Simulation summary

With DFT (LDA), we obtain for Sc2Ge2SeS4 (space group P3m1) (remark: doubtful: it includes the strain energy of another functional's geometry) an energy of formation of -1.2 eV per atom. In experiments on Na3P (P63/mmc), the volume is 23.32 Å³/atom (165 K, diffraction). Calculations on hexagonal sodium phosphide with DFT (PBEsol) yield a volume of 23 Å³ per atom. With DFT (LDA), we obtain for a (100) slab of ZrTiSi2 (space group Pmn2_1) (3.7 Å thick) a density of states within about 0.2 eV of the Fermi level of 0.775 states/eV per atom. With DFT (r2SCAN), we obtain for Ti2GeO6 (space group C222) a density of 2.592 g/cm³, a mean distance to the nearest neighbour of 1.770 Å, a lattice constant a of 5.668 Å, a lattice constant b of 9.680 Å, a lattice constant c of 6.174 Å and a mean distance from Ti to its 4 nearest neighbours of 1.808 Å. Calculations on a (11-20) slab of Pb2SSe (space group R-3m) (8.6 Å thick) with DFT (PBE) yield a mean distance to the nearest neighbour of 2.789 Å, a distance between the film's outermost nuclei of 6.482 Å and a shortest distance between two atoms of 2.750 Å. Calculations on the (110) surface of L10 NiZn (space group P4/mmm) (9.6 Å film) with DFT (r2SCAN) yield a density of states within about 0.2 eV of the Fermi level of 0.417 states/eV per atom. Calculations on HfZrTi2O8 (space group I-4m2) with PET-OMat-S (machine-learned potential) yield a volume of 12 Å³ per atom. With PET-OMat-S (machine-learned potential), we obtain for TiNiGe2 (space group Pmn2_1) a lowest optical phonon at the zone centre (negative if imaginary) of 61.72 cm⁻¹. With AM05, we obtain for WMoSi4 (space group C2/m) a density of states within about 0.2 eV of the Fermi level of 0.083 states/eV per atom. Calculations on a (100) slab of TiTaRu2 (space group Pmma) (8.9 Å thick) with DFT (PBE) yield a work function of 4.5 eV. In the lab, AlSb (F-43m) shows a band gap of 1.62 eV (300 K). With DFT (PBE), we obtain for wurtzite aluminum antimonide (space group P6_3mc) a computed band gap of 0.9 eV. With PET-OMAD-S (machine-learned potential), we obtain for Hf4NbC3N2 (space group Imm2) (remark: without LO-TO splitting) a top optical phonon of 644 cm⁻¹.